Calculated properties

Q: What does DFT-HSE06 give for WAl (space group Pm-3m) (remark: doubtful: it includes the strain energy of another functional's geometry)?
A: The ΔH_f is 0.5 eV per atom.

Q: What does DFT-PBEsol give for W3VN4 (space group P3m1)?
A: The volume per atom is 11 Å³ per atom.

Task: estimate the DFT-r2SCAN result for NiPdCu8In2 (space group Immm).
Answer: volume per atom 13 Å³ per atom

Task: estimate the optB88-vdW result for In2Ga3BP6 (space group Pmm2).
Answer: m_e* 0.34 m0

Q: What does DFT-r2SCAN give for monoclinic AlNbO4 (-1% (001) biaxial strain)?
A: The lowest zone-center optical phonon frequency (negative if imaginary) is 129.9 1/cm, the mean electronic dielectric constant ε_∞ is 3.890 and the long-wavelength refractive index n_∞ averaged over polarisation directions is 1.972.

Task: estimate the DFT-PBEsol result for SrCuAgSiSSe3 (space group P1) (lattice parameters set to SrCuAgGeSSe3 values) (remark: without LO-TO splitting).
Answer: ω_max(Γ) 471 1/cm

Q: What does PBEsol+DMFT give for TiMoSSe3 (space group P3m1) (+0.8% (0001) biaxial strain)?
A: The highest long-lived on-site d-electron moment in the paramagnetic (PM) phase is 0.061 μ_B, the largest instantaneous d-electron local moment is 1.768 μ_B and the quasiparticle mass renormalisation is 1.111.

Q: What does DFT-PBEsol give for Fe2O5 (space group C2/m) (remark: not the ground state)?
A: The volume per atom is 10 Å³ per atom.

Task: estimate the optB88-vdW result for InAl3SbAs3 (space group P3m1) (-3% (10-10) biaxial strain).
Answer: energy difference ΔE with respect to the unstrained lattice 18.62 meV per atom and avg. in-plane stress (+ = tension) -3.832 GPa

Q: What does DFT-r2SCAN give for RbNaCdF6 (space group P312) (shear strain of +4.5% between the [11-20] and [0001] directions)?
A: The average nearest-neighbor distance is 2.155 Å and the first-shell F bond distance (max.) is 2.291 Å.

Task: estimate the SevenNet-l3i5 (machine-learned potential) result for AgHg2ScSe4 (space group I-42m).
Answer: K_0 40 GPa

Task: estimate the DFT-PBEsol result for TaWMoN3 (space group R3).
Answer: ΔH_f -0.7 eV per atom

Q: What does AM05 give for Mg4CdZnO6 (space group P-3m1)?
A: The volume per atom is 10 Å³ per atom.

Q: What does PBEsol on HSE06 bands + spin-orbit coupling give for NaBSiS4 (space group I-4)?
A: The electron mobility averaged over all directions at 300 K is 22.70 cm2/V·s, the basal-plane component of the electron mobility tensor at 300 K is 21.15 cm2/V·s, the μ_n (∥ c, T = 300 K) is 25.82 cm2/V·s, the isotropically averaged hole mobility (T = 300 K) is 40.75 cm2/V·s, the basal-plane hole mobility at 300 K is 37.44 cm2/V·s and the hole mobility μ_h along [001] at 300 K is 47.38 cm2/V·s.

Q: What does DFT-r2SCAN give for WMo2Se2Te4 (space group P-6m2)?
A: The calculated minimum direct energy gap is 0.610 eV.

Task: estimate the DFT-HSE06 result for CoPt2Pd (space group P4/mmm).
Answer: elastic stiffness coefficient c13 163.9 GPa, elastic stiffness coefficient c33 272.4 GPa, elastic stiffness coefficient c44 90.12 GPa, maximum site-projected spin moment 2.471 μ_B, Poisson's ratio (Hill) 0.335 and aggregate compressional wave velocity V_P 4.381 km s⁻¹

Task: estimate the DFT (LDA) result for InSb3Se4Te2 (space group R3m).
Answer: calculated band gap 0.2 eV

Task: estimate the DFT-PBEsol result for MgBeHg2S4 (space group I-42m).
Answer: Debye temperature from elastic constants 246.4 K

Q: What does DFT-PBEsol give for Ba2ScRuO6 (space group Fm-3m) (remark: not the ground state)?
A: The ρ is 6.503 g/cm³, the average nearest-neighbor distance is 2.148 Å, the lattice parameter along the a axis is 8.081 Å and the mean Sc-site bond distance (CN = 6) is 2.087 Å.
Experimentally, it has a = 8.121 Å (powder, combined neutron and synchrotron X-ray Rietveld refinement).

Task: estimate the DFT-PBEsol result for zinc-blende InP (+1% (110) biaxial strain) (remark: without LO-TO splitting).
Answer: ω_max(Γ) 292 1/cm
When unstrained InP (zinc blende (B3), F-43m) is measured, the highest zone-centre phonon is 306.9 cm⁻¹ (confocal micro-Raman).

Q: What does r²SCAN+D3(BJ) give for ZnAl2GeO6 (space group P-3m1)?
A: The lowest zone-center optical phonon frequency (negative if imaginary) is 46.05 1/cm.

Task: estimate the PET-MAD-S 1.6 (machine-learned potential) result for Cd3Mg2S5 (space group R3m).
Answer: volume per atom 24 Å³ per atom

Q: What does r²SCAN+rVV10 give for TaNbB4 (space group Pmmm) ((1+1) SL)?
A: The electronic density of states near the Fermi level (within about 0.4 eV) is 0.316 states/eV per atom.

Q: What does DFT-r2SCAN give for Sr2PdAg (space group P4/mmm)?
A: The electrical resistivity at 300 K is 15 μΩ-cm.

Task: estimate the DFT-HSE06 result for YIn2S3 (space group P-3m1).
Answer: calculated band gap 0.0 eV

Q: What does MS-PBEl give for BaBi2B2O7 (space group R32)?
A: The ΔH_f is -1.9 eV per atom.

Q: What does DFT-r2SCAN give for Ru3Zn (space group Pmmm)?
A: The volume per atom is 13 Å³ per atom.

Task: estimate the BEEF-vdW result for MoVS4 (space group P2/m) (remark: doubtful: it relaxed to a cell whose proportions differ from the given one's by over 8%).
Answer: calculated band gap 0.0 eV

Task: estimate the DFT-HSE06 result for MgAg2SnSe4 (space group I-42m) (+1% (100) biaxial strain, out-of-plane dimension fixed).
Answer: lowest zone-center optical phonon frequency (negative if imaginary) 38.80 1/cm

Task: estimate the PBEsol+D3 result for Sr2Sb2O2S3 (space group C2/m) (+2.4% (001) biaxial strain, out-of-plane dimension fixed).
Answer: calculated minimum direct energy gap 1.024 eV
Experiment gives unstrained Sr2Sb2O2S3 (P21/c) a band gap of 2.44 eV (powder, diffuse reflectance).

Task: estimate the DFT-r2SCAN result for Zr2Mg (space group I4/mmm) (lattice parameters set to Zr2Cd values).
Answer: lowest zone-center optical phonon frequency (negative if imaginary) 136.1 1/cm, phonon-induced electrical resistivity parallel to the basal plane at 300 K 45.21 μΩ-cm, ρ_ph(300 K) along c 82.28 μΩ-cm, electron-phonon interaction constant lambda 0.666 and electronic mean free path at T = 300 K 3.745 nm

Task: estimate the DFT-r2SCAN result for zinc-blende SiC (-0.5% (111) biaxial strain).
Answer: lattice parameter along the a axis 4.342 Å, ρ 3.254 g/cm³, average nearest-neighbor distance 1.879 Å, min. Si–1NN distance 1.879 Å, first-shell Si bond distance (max.) 1.885 Å and strain perpendicular to the (111) plane 0.088 %
When unstrained SiC (cubic, F-43m) is measured, a = 4.348 Å. When unstrained SiC (β, zincblende, F-43m) is measured, the density is 3.217 g/cm³ (x-ray).